Computed values

Task: estimate the vdW-DF-cx result for Sr2CdZnO2Se2 (P3m1).
Answer: directional harmonic mean hole mass ⟨1/m_h*⟩⁻¹ 0.415 m0

When unstrained CuZr2Sb3 (P-4m2) is measured, a = 3.94, c = 8.697 Å (diffraction).
Task: estimate the DFT (PBEsol) result for CuZr₂Sb₃ (P-4m2) (ε_biax = -1% in the (001) plane).
Answer: a-axis lattice constant 3.840 Å, lattice parameter c 8.629 Å, volumetric mass density 7.979 g cm⁻³, average distance from each atom to its closest neighbor 2.841 Å, shortest center-to-vertex distance in the Zr coordination polyhedron 2.904 Å and longest Zr–neighbour distance in the first coordination sphere 3.079 Å

Task: estimate the MACE-MPA-0 (machine-learned potential) result for Ni₂CuIn₂ (P-3m1) (ε_biax = -1.5% in the (0001) plane).
Answer: strain-induced change in total energy 3.894 meV atom⁻¹ and avg. in-plane stress (+ = tension) -2.542 GPa

Task: estimate the MACE-MPA-0 (machine-learned potential) result for WPt6Sn (P4/mmm) (remark: without LO-TO splitting).
Answer: maximum zone-center phonon frequency (no LO-TO splitting) 163 1/cm

Q: What does DFT (PBEsol) give for InAl5P3Sb3 (P3m1)?
A: The E_f is -0.21 eV atom⁻¹.

Q: What does hybrid DFT (HSE06) give for Mg₄CdHgSn₂Se₈ (Pm) (with the lattice vectors of Mg₄CdHgZn₂Se₈) (remark: doubtful: a control may not isolate what it is meant to, or may not be quite as described)?
A: The calculated energy band gap is 0.68 eV.

Q: What does SevenNet-0 (machine-learned potential) give for La2Si2O7 (P21)?
A: The compression modulus is 99 GPa.

Task: estimate the hybrid DFT (HSE06) result for Cs2MnF5 (P4/mmm) (+1.5% biaxial strain in the (001) plane) (remark: not the ground state).
Answer: maximum local spin moment 3.770 μB